First-principles data

Calculations on the (101) surface plane of intermetallic BaMg [P4/mmm] (d_slab = 12.1 Å) with r2SCAN meta-GGA yield an electronic density of states near the Fermi level (within about 0.2 eV) of 1.018 states/eV per atom.
Calculations on the (010) surface of Pd3Ag2Sn [Cmmm] (18.4 Å film) with optB86b-vdW yield an electronic density of states near the Fermi level (within about 0.2 eV) of 0.267 states/eV per atom.
Calculations on intermetallic TiAuAl [I4mm] with WC yield an electronic density of states near the Fermi level (within about 0.2 eV) of 0.552 states/eV per atom and an average electron speed at the Fermi level of 3.920 10⁵ m/s.
With HSE06 hybrid DFT, we obtain for the (001) surface plane of intermetallic Au5Zn2 [C2/c] (d_slab = 11.0 Å) an electronic density of states near the Fermi level (within about 0.2 eV) of 0.242 states/eV per atom.
With r2SCAN meta-GGA, we obtain for a (110) film of Sc2ZnGa (about 9 Å thick, with Al for the outermost Ga) an electronic density of states near the Fermi level (within about 0.2 eV) of 0.864 states/eV per atom.
Calculations on the (10-10) surface plane of calcium rhodium gallium germanide Ca3RhGa3Ge2 [P-62m] (d_slab = 11.9 Å) with optB88-vdW yield an electronic density of states near the Fermi level (within about 0.2 eV) of 0.593 states/eV per atom.
With HISS, we obtain for the (101) surface plane of intermetallic RhPd4Zn5 [P4/mmm] (d_slab = 11.9 Å) an electronic density of states near the Fermi level (within about 0.2 eV) of 0.235 states/eV per atom.
Calculations on IrPtGe2 [P21/m] with HISS yield an electronic density of states near the Fermi level (within about 0.2 eV) of 0.114 states/eV per atom.
Calculations on the (110) surface plane of Heusler ErPd2In (d_slab = 4.7 Å) with BEEF-vdW yield an electronic density of states near the Fermi level (within about 0.2 eV) of 2.256 states/eV per atom, a spin polarisation in the vicinity of the Fermi level of -82.43 % and a max. atomic spin moment m_s of 2.399 μB.
Calculations on the (110) surface plane of intermetallic Mg5HfAg4 [P4/mmm] (d_slab = 8.9 Å) with HSE06 hybrid DFT yield an electronic density of states near the Fermi level (within about 0.2 eV) of 0.448 states/eV per atom.
Calculations on a (100) film of intermetallic SrCa2Zn2 (around 9 Å in thickness, indices relative to the ordered structure's axes, outermost Ca exchanged for Mg) with HSE06 hybrid DFT (remark: doubtful) yield an electronic density of states near the Fermi level (within about 0.2 eV) of 0.598 states/eV per atom.
With DFT (PBEsol), we obtain for the (100) surface of TaCoNi2 [I-4m2] (3.6 Å film) an electronic density of states near the Fermi level (within about 0.2 eV) of 1.365 states/eV per atom.
Calculations on the (001) surface plane of intermetallic Pt3AgCu8 [C2/m] (d_slab = 12.8 Å) with vdW-DF2 (remark: doubtful) yield an electronic density of states near the Fermi level (within about 0.2 eV) of 0.345 states/eV per atom.
Calculations on the (100) surface plane of intermetallic TiMo [Pmmn] (d_slab = 8.9 Å) with DFT (PBEsol) yield an electronic density of states near the Fermi level (within about 0.2 eV) of 1.437 states/eV per atom.
With rev-vdW-DF2, we obtain for a (110) film of intermetallic Ca2YZn3 (around 8 angstroms thick, outermost calcium swapped out for strontium) an electronic density of states near the Fermi level (within about 0.2 eV) of 0.973 states/eV per atom.
With HISS, we obtain for the neodymium titanium germanide NdTiGe [P4/nmm] an electronic density of states near the Fermi level (within about 0.2 eV) of 0.660 states/eV per atom, a spin polarisation in the vicinity of the Fermi level of 78.98 % and a max. atomic spin moment m_s of 3.656 μB. When it is measured, the ordered moment is 2.6 μB (for Nd, 2 K, neutron powder diffraction).